hexagonal ZrTi in P-6m2, 1 + 1 superlattice; PBEsol; average DOS within approximately ±0.4 eV of the Fermi level 1.228 states/eV per atom; orientationally averaged unscreened plasma frequency 3.673 eV; in-plane Drude plasma frequency 3.822 eV; bare c-axis plasma frequency ω_p,c 3.354 eV; orientation-averaged ρλ product 14.23 10⁻¹⁶ Ω m²; bulk resistivity × MFP, basal plane 14.19 10⁻¹⁶ Ω m²
gallium(II) sulfide, two-dimensional (2D) nanosheet, two layers, parallel, S over Ga; rev-vdW-DF2; E_vac − E_CBM 4.08 eV
IrO2, sheet, two layers, turned 180°, O over a deeper O; rev-vdW-DF2; work function Φ 6.63 eV
rhombohedral lithium tantalate in R-3c; PBEsol; enthalpy of formation -2.77 eV/atom; vs measured: LiTaO3 (hexagonal, R3c): formation enthalpy = -1419.2 kJ/mol (298 K)
hexagonal zirconium nitride in P63/mmc; PBEsol; cell volume per atom 11.8 A^3/atom; vs measured: ZrN (Fm-3m): volume = 11.99 Å³/atom (diffraction)
hexagonal aluminum vanadate in P63mc; AM05 (remark: doubtful: it includes the strain energy of another functional's geometry); enthalpy of formation -2.59 eV/atom
hafnium diselenide, two-dimensional (2D) nanosheet, two layers, parallel, Se over Hf; LDA; E_vac − E_CBM 5.37 eV
BiSbSe2Te, two-dimensional (2D) nanosheet; HSEsol (remark: doubtful); ionization potential (IP) 6.00 eV
C, sheet; LDA (remark: doubtful); work function Φ 4.48 eV
cubic Na2Zn3Te4 in P-43m; LDA; effective mass of electrons 0.09 m₀
Ag2InGaSe4 in P2221, 2 + 2 superlattice; SevenNet-0 (machine-learned potential); cell volume per atom 27.4 A^3/atom
monoclinic TiWV2O8 in P2, 2 + 2 superlattice; PBEsol; average DOS within approximately ±0.4 eV of the Fermi level 0.488 states/eV per atom; spin polarisation near the Fermi level 65.31 %; maximum spin magnetic moment on a single atom 1.716 μ_B